DFT results

Crystal  Space group  System  Functional  Bulk elastic modulus [GPa]  measured
ZrWC2  #187  -  PBEsol  308  -
L12 LuAl3  -  -  r2SCAN  88  -
In3BSb4  #215  -  PBEsol  52  -
K  #229  -  PBEsol  4  bulk modulus = 3.2 GPa (experimental value quoted from Kittel's table)
AgMgPdSn  #216  -  PET-OMAD-S (machine-learned potential)  98  -
LuPdGe  #186  -  PBEsol  117  -
Ga2AsN  P-4m2  -  PET-OMAD-S (machine-learned potential)  104  -
SnPb2S2Se  #139  -  PET-OMAD-S (machine-learned potential)  53  -
AlBP2  R3m  -  PET-OMAD-S (machine-learned potential)  104  -
PbTiO3  #99  at 4 GPa  PBEsol  145  PbTiO3 (tetragonal perovskite, P4mm) at ambient pressure: bulk modulus = 88 GPa (single crystal, Brillouin light scattering)
B1 BaSe  -  -  LDA  45  bulk modulus = 43.4 GPa
TaNbN2  P-6m2  -  PBEsol  350  -